Calculated properties

## wurtzite zinc sulfide (space group P6_3mc), -1% biaxial strain in the (10-10) plane
vdW-DF-cx results
V/N: 19.7 A^3/atom
expt.: unstrained ZnS (P63mc): volume = 19.81 Å³/atom (diffraction)

## orthorhombic Pt3Cu (space group Cmmm)
DFT-r2SCAN results
V/N: 14.5 A^3/atom